Simulation summary

rSCAN run on pyrite-type HInO2, starting from the P213 structure (remark: doubtful: it includes the strain energy of another functional's geometry) finished: ΔE (vs. Pmn21 phase) = 32.65 meV atom⁻¹
PET-MAD-S 1.6 (machine-learned potential) run on orthorhombic cupric selenide, uniaxially strained by +1.5% along [001] finished: strain energy per atom = 1.362 meV atom⁻¹, uniaxial stress (tension positive) = 1.449 GPa
WC run on wurtzite ZnTe (P63mc), at 4 GPa finished: cell volume per atom = 26.3 Å3/atom [lab value: ZnTe (P63mc) at ambient pressure: volume = 27.59 Å³/atom (diffraction)]
LAK run on cesium tungsten sulfide (CsW2S6) (#227) finished: calculated electronic band gap = 0.00 eV
PET-OMat-S (machine-learned potential) run on orthorhombic yttrium orthochromite, under biaxial strain of -1.5% in the (001) plane (remark: not the ground state) finished: strain energy per atom = 5.205 meV atom⁻¹, mean biaxial stress (tension positive) = -4.974 GPa
PBE run on lead mercury sulfide (PbHg4S5) (#44), under biaxial strain of -2% in the (100) plane finished: unit-cell parameter a = 4.387 angstrom, b-axis lattice constant = 21.60 angstrom, c-axis lattice parameter = 5.931 angstrom, density = 6.912 g cm⁻³, average nearest-neighbor distance = 2.607 angstrom, min. S–1NN distance = 2.582 angstrom
PBE run on strontium ruthenium tin oxide (Sr2RuSnO6) (#87) finished: DOS within ~0.2 eV of E_F = 0.389 states/eV per atom, spin polarisation in the vicinity of the Fermi level = -99.78 %, max. atomic spin moment m_s = 1.077 μB
PET-OMat-S (machine-learned potential) run on bismuth iron aluminum oxide (Bi2FeAlO6) (#123) finished: cell volume per atom = 11.1 Å3/atom
PBE run on ordered Mg0.5Cd0.5PbO2 (#6) finished: cell volume per atom = 19.7 Å3/atom
PBE run on Ir-Zn compound IrZn (#194) finished: density = 12.25 g cm⁻³, average nearest-neighbor distance = 2.554 angstrom, unit-cell parameter a = 4.042 angstrom, c-axis lattice parameter = 4.936 angstrom, mean distance d_avg of the 6 nearest atoms from the Zn site = 2.640 angstrom
r²SCAN run on Pb3Ge7C2 (#8) finished: DOS within ~0.4 eV of E_F = 0.316 states/eV per atom
r²SCAN run on HfSiC2 (#186), under biaxial strain of +1% in the (10-10) plane finished: frequency of the lowest Γ-point optical mode (negative values denote imaginary frequencies) = 49.51 cm^-1, mean clamped-ion dielectric constant = 10.90, orientationally averaged refractive index in the long-wavelength limit = 3.301
PBE run on ordered In0.75Ga0.25Se0.75S0.25, sheet, biaxial strain ε_∥ = -1.5% finished: average electron effective mass = 0.20 mₑ
LDA run on MnSiS3, sheet finished: DOS within ~0.2 eV of E_F = 0.418 states/eV per atom, spin polarisation in the vicinity of the Fermi level = -45.70 %, max. atomic spin moment m_s = 2.628 μB
PBE run on Sn2CO2, sheet, biaxial strain ε_∥ = +1.5% finished: E_vac − E_VBM = 7.08 eV
GW (G0W0@PBE) run on zinc-blende GaAs (F-43m) finished: calculated electronic band gap = 0.62 eV [lab value: band gap = 1.43 eV (bulk)]
PBEsol run on indium scandium oxide (InScO3) (#156), under biaxial strain of -2.4% in the (11-20) plane finished: average electron effective mass = 0.36 mₑ
r²SCAN run on ordered Sn0.5Si0.25Ge0.25O2 (#59) finished: E_f = -2.05 eV per atom
r²SCAN run on NiS2O5 (#15) finished: net spin moment = 0.00 Bohr magnetons per atom
optB88-vdW run on Al2GaP2As (#156) finished: E_f = -0.60 eV per atom
HSE06@PBE run on NaCl-type lithium hydride, under biaxial strain of -2% in the (001) plane finished: calculated electronic band gap = 3.64 eV
WC run on GeBi2Te4, sheet, +1% uniaxial strain along the shortest lattice vector (remark: doubtful) finished: E_vac − E_VBM = 4.66 eV
PBE run on ordered W0.25Mo0.75SSe (#6) finished: average electron effective mass = 0.67 mₑ
AM05 run on gallium aluminum arsenide (Ga2AlAs3) (#44), under biaxial strain of +4.5% in the (001) plane (remark: doubtful: the gap is so narrow that the bands may be inverted) finished: harmonic mean of the directional hole effective masses = 0.060 mₑ